Compound & Symmetry & System & Theory & Calculated widest gap near the Fermi level [eV] & Calculated gap between filled and empty levels [eV] & expt. \\
\hline
ordered Cd$_{0.5}$Zn$_{0.5}$Se & Pmc2$_1$ & Cd$_{\mathrm{i}}^{0}$ center, periodic cell with 32 atoms & revPBE & 0.485 & 0.485 & undoped Cd0.5Zn0.5Se (alloy, F-43m): band gap 2.1 eV (experimental value quoted from Adachi's 2009 compilation) \\